{"compound": "A15 Mo3Si", "space_group": "Pm-3n", "system": "-1.5% biaxial strain in the (001) plane", "method": "r2SCAN", "ρ [g/cm^3]": 9.163, "average nearest-neighbor distance [angstrom]": 2.493, "d_min(Si–first shell) [angstrom]": 2.692, "distance from Si to its farthest first-shell neighbor [angstrom]": 2.747, "perpendicular strain ε⊥ along the (001) normal [%]": 0.930, "experiment": "unstrained Mo3Si (cubic, Pm-3n): density 8.97 g/cm³ (theoretical density)"}
{"compound": "trigonal Hf4FeAl2O", "space_group": "#164", "method": "PBEsol+DMFT", "calculated Eg [eV]": 0.00}
{"compound": "monoclinic C14H8N2", "space_group": "#4", "system": "pressurized to 1.5 GPa", "method": "HSE06+D3(BJ)", "remark": "doubtful: the cell isn't fully relaxed", "average volume per atom [Å3/atom]": 9.3, "experiment": "C14H8N2 (P21) at ambient pressure: volume 10.79 Å³/atom (173 K, diffraction)"}
{"compound": "tetragonal ScMnPt2", "space_group": "#123", "system": "ε_biax = -3.6% in the (001) plane", "method": "r2SCAN", "density of electronic states g(E) within roughly 0.2 eV on either side of the Fermi level [states/eV per atom]": 0.264, "average Fermi velocity [10⁵ m/s]": 6.363, "spin polarization around the Fermi energy [%]": -59.11, "maximum atom-resolved spin moment [μB]": 3.923}
{"compound": "orthorhombic InAlS2", "space_group": "#46", "method": "r2SCAN+rVV10", "average volume per atom [Å3/atom]": 23.4}
{"compound": "PbIr2S6", "space_group": "P-31m", "method": "HSE06", "ΔEf [eV per atom]": -0.19}
{"compound": "cubic Mg3CuN", "space_group": "#221", "method": "HSE06", "polycrystalline Poisson's ratio ν (Hill average)": 0.235, "speed of sound (longitudinal, polycrystalline) [km s⁻¹]": 6.666, "isotropic aggregate VS [km s⁻¹]": 3.923, "Debye temperature (elastic) [K]": 524.1}
{"compound": "orthorhombic C2H6Br5SeTa", "space_group": "#36", "method": "LDA", "calculated Eg [eV]": 1.84}
{"compound": "CH6BF4N3", "space_group": "R3m", "method": "HISS", "effective mass of electrons [m0]": 2.01}
{"compound": "hexagonal NbMo2Se4Te2", "space_group": "#187", "system": "uniaxial [11-20] strain of +0.8%", "method": "r2SCAN+D3(BJ)", "average volume per atom [Å3/atom]": 23.1}
{"compound": "triclinic ZnInGaSe3Te", "space_group": "#1", "system": "+2.4% strain along [100], no Poisson relaxation", "method": "HSE06", "average nearest-neighbor distance [angstrom]": 2.496, "d_min(Se–first shell) [angstrom]": 2.431, "distance from Se to its farthest first-shell neighbor [angstrom]": 2.625}
{"compound": "GdSc2ZnN", "space_group": "P4/mmm", "system": "at 2.5 GPa", "method": "LDA+U", "density of electronic states g(E) within roughly 0.2 eV on either side of the Fermi level [states/eV per atom]": 0.768, "spin polarization around the Fermi energy [%]": -19.23, "maximum atom-resolved spin moment [μB]": 6.960}